First-principles data

DFT-PBEsol run on 2H-SiGe, [11-20] axis strained uniaxially by +2.4% (remark: without LO-TO splitting) finished: highest zone-center phonon frequency = 402 cm⁻¹ [observed: Si0.5Ge0.5 (diamond-type random alloy, Fd-3m): highest zone-centre phonon = 490 cm⁻¹ (film, 300 K, Raman scattering)]